Simulation summary

monoclinic SbBr3 in #12, 2D sheet, 1-layer slab | DFT-HSE06 | calculated VBM–CBM gap 3.19 eV
YLaGe2O7 in C2 | DFT-PBEsol (remark: doubtful) | hole conductivity effective mass (directional harmonic mean) 1.904 m_0
orthorhombic Ti2NbN3 (titanium niobium nitride) in #71, (010) surface, film thickness 8.6 Å | RPBE | WF 2.68 eV
monoclinic ThTe2I2 in #12 | rVV10 | mean atomic volume 40.3 Å³/atom; vs lab value: volume = 39.44 Å³/atom (diffraction)